Task: estimate the RPBE result for rhombohedral CoFe (space group R-3m).
Answer: magnetic moment 2.08 Bohr magnetons per atom
Experimentally, CoFe (CsCl type (B2), Pm-3m) has a saturation moment per atom of 2.35 μB (atomically ordered).

Task: estimate the AM05 result for monoclinic NbMo2CrN4 (space group P2/m) (+3% equibiaxial strain in (100)).
Answer: magnetic moment 0.15 Bohr magnetons per atom

Task: estimate the DFT (PBE) result for Cr2CN (space group R-3m) (spins alternating (0001) planes).
Answer: magnetic moment 0.00 Bohr magnetons per atom

Q: What does DFT (r2SCAN) give for trigonal Mg4V2O9 (space group P-3c1)?
A: The magnetic moment is 0.00 Bohr magnetons per atom.

Task: estimate the DFT (PBE) result for CdMn2Te3 (space group P3m1) (-2% uniaxial strain along [0001]).
Answer: magnetic moment 0.00 Bohr magnetons per atom

Q: What does DFT (PBEsol) give for rhombohedral NaSc2FeO6 (space group R-3) (lattice fixed to that of NaLa2FeO6)?
A: The magnetic moment is 0.30 Bohr magnetons per atom.

Task: estimate the PBE+U result for cubic Mn3Pd4O6F6 (space group I-43m).
Answer: magnetic moment 0.41 Bohr magnetons per atom

Q: What does PW91 give for tetragonal Mn2Al2PbGe (space group P4mm)?
A: The magnetic moment is 0.55 Bohr magnetons per atom.

Task: estimate the DFT (r2SCAN) result for cubic perovskite BaRuO3 (space group Pm-3m).
Answer: magnetic moment 0.46 Bohr magnetons per atom
Experimentally, it has a saturation moment per atom of 0.16 μB (3C cubic perovskite).

Q: What does DFT-LDA give for monoclinic Ti2I3Br3 (space group Pm)?
A: The magnetic moment is 0.00 Bohr magnetons per atom.

Q: What does DFT (PBEsol) give for MnB2 (space group P6/mmm) (-0.8% biaxial strain in the (0001) plane)?
A: The magnetic moment is 0.00 Bohr magnetons per atom.
In the lab, unstrained MnB2 (AlB2 type, P6/mmm) shows a saturation moment per atom of 0.0833 μB (bulk magnetic measurements).

Q: What does DFT (PBEsol) give for tetragonal TbCoAgB2 (space group I-4m2)?
A: The magnetic moment is 1.23 Bohr magnetons per atom.

Task: estimate the DFT (r2SCAN) result for Sb2TiFeO6 (space group Pmm2) (remark: not the ground state).
Answer: magnetic moment 0.40 Bohr magnetons per atom

Task: estimate the MS2 result for monoclinic MnVBi2Br2 (space group Pm) (remark: not the ground state).
Answer: magnetic moment 1.18 Bohr magnetons per atom

Q: What does DFT (r2SCAN) give for NaCrO2 (space group C2/m) (on the lattice of CuCrO2)?
A: The magnetic moment is 0.00 Bohr magnetons per atom.

Task: estimate the DFT (r2SCAN) result for rhombohedral MnSnTe3 (space group R3).
Answer: magnetic moment 0.69 Bohr magnetons per atom

Q: What does DFT-LDA give for L21 MnNi2Al?
A: The magnetic moment is 0.98 Bohr magnetons per atom.

Q: What does DFT (PBE) give for FeIrNi2 (space group Pmm2) (+0.5% uniaxial strain along [010])?
A: The magnetic moment is 1.05 Bohr magnetons per atom.

Q: What does DFT (PBE) give for GdPtHgCd (space group F-43m) (+2.4% uniaxial strain along [111], other dimensions held)?
A: The magnetic moment is 1.79 Bohr magnetons per atom.

Task: estimate the DFT (PBEsol) result for monoclinic Cs4V2S5 (space group Cm) ((010) biaxial strain, ε_∥ = -2.4%, ε_⊥ = 0).
Answer: magnetic moment 0.36 Bohr magnetons per atom

Q: What does DFT (r2SCAN) give for rhombohedral Os2NiO6 (space group R-3m)?
A: The magnetic moment is 0.12 Bohr magnetons per atom.

Task: estimate the HSE06@PBE result for triclinic Re2O4Cl5 (space group P1) ((001) biaxial strain, ε_∥ = +1.5%, ε_⊥ = 0).
Answer: magnetic moment 0.09 Bohr magnetons per atom

Task: estimate the WC result for orthorhombic Cr3Hf2ZrN6 (space group Amm2).
Answer: magnetic moment 0.66 Bohr magnetons per atom

Task: estimate the LAK result for TiNb3Co8 (space group P-4m2).
Answer: magnetic moment 1.22 Bohr magnetons per atom